Calculated properties

According to PBE+D3, the (100) facet of O3SnZn in C2/m, no. 12 (19.0 Å thick) has a conduction band minimum below the vacuum level of 5.6 eV.

At the SevenNet-0 (machine-learned potential) level, GaN5Sr6 in P63/mcm, no. 193 shows a formation energy from the elements of -0.6 eV/atom.

At the PBE+D3(BJ) level, ordered Hf0.75Zr0.25Se2 in P2/m, no. 10 shows a cell parameter a of 6.457 Å, a unit-cell parameter b of 3.728 Å and a lattice constant c of 12.12 Å.

According to DFT-r2SCAN, Ga4Al2As5P in P1 has an average volume per atom of 22 Å^3/atom.

According to DFT-PBE, the (100) facet of NiSi2Ti in Pmn21, no. 31 (3.8 Å thick) has a WF of 4.5 eV.

At the DFT-r2SCAN level, As6NbP2Ta3 in Cm, no. 8 (remark: doubtful: it includes the strain energy of another functional's geometry) shows a formation energy from the elements of -0.6 eV/atom.

At the DFT-PBE level, the (110) facet of HfO4Sn in I41md, no. 109 (9.7 Å thick) shows a γ_surf of 1.2 J/m^2.

At the DFT-PBE level, the (100) facet of B2Mo3 in P4/mbm, no. 127 (6.0 Å thick) shows a WF of 4.5 eV.

At the DFT-PBE level, AlCo in P213, no. 198 (remark: doubtful: the average over energy may be far from the value at the Fermi level itself, and can even change the other way) shows a N(E) within ~0.4 eV of EF of 0.921 states/eV per atom.

According to MACE-MPA-0 (machine-learned potential), ordered ZnS0.75Te0.25 in Amm2, no. 38 has an average volume per atom of 22 Å^3/atom.

According to MACE-MPA-0+D3(BJ) (machine-learned potential), a two-dimensional (2D) nanosheet of ILiO4 in I41/a, no. 88 (2-layer) has an energy of cleavage of 0.3 J/m^2.

According to DFT (LDA), the (11-20) facet of AsIn3Sb2 in P3m1, no. 156 (9.0 Å thick) (remark: doubtful: it includes the strain energy of another functional's geometry) has a γ_surf of 0.5 J/m^2.

According to DFT-PBE, the (11-20) facet of ferroelectric LiO3Ta (7.8 Å thick) has a calculated band gap of 3.1 eV. In experiments on bulk LiO3Ta (R3c), the optical gap is 4.64 eV (single crystal, optical absorption).

According to DFT-r2SCAN, substitutional Ge on the In site (next to 4 P) in Al3AsIn2P4 in R3m, no. 160 (1/8 substitution) has a ΔE_sub of 1.5 eV.

According to DFT-PBE, substitutional Ge on the Sb site (site 1 of 2) in AsGa3Sb2 in P3m1, no. 156 (biaxial ε∥ = +3% in (0001) ({111} in cubic indices), 1/8 substitution) has a N(E) within ~0.4 eV of EF of 0.153 states/eV per atom.

According to DFT-PBE, substitutional Sb on the As site in ordered InAs0.5P0.5 in P-4m2, no. 115 (1/8 substitution) has a ΔE_sub of 0.5 eV.

At the DFT-PBEsol level, the (11-20) facet of PdSeTe in P3m1, no. 156 (3.9 Å thick) shows an ionisation energy of 4.2 eV.

According to HSE06@PBE, the (010) facet of ordered Ge0.5Sn0.5O2 in Cmmm, no. 65 (6.6 Å thick) has a conduction band minimum below the vacuum level of 6.2 eV.

At the DFT-PBE level, the neutral Mg vacancy (next to 3 In and 9 Mg) in InMg5 in P-62m, no. 189 (36-atom simulation cell, Mg-rich chemical potentials) (remark: doubtful: it includes the strain energy of another functional's geometry) shows an energy of formation of 0.3 eV.

According to DFT-PBE, a sheet of Ge2TeS has a formation energy from the elements of -0.1 eV/atom.

At the SCAN level, ordered Sn0.25Ge0.75 in P-6m2, no. 187 shows a calculated energy of the lowest unoccupied state relative to the highest occupied state of 0.000 eV.

At the HSE03 level, the (010) facet of ordered AlP0.4As0.6 in Cm, no. 8 (5.9 Å thick) shows an ionisation energy of 5.8 eV.

According to DFT-r2SCAN, a neutral In-on-Ag antisite defect in AgInSe2 in P4/nmm, no. 129 (simulation box of 32 atoms) has a N(E) within ~0.4 eV of EF of 0.256 states/eV per atom.

At the DFT-r2SCAN level, O substituting for F in Rb2SiF6 in Fm-3m (1 in 24) shows a cell spin magnetic moment of 1 μ_B and a largest on-site spin moment of 0.721 μ_B.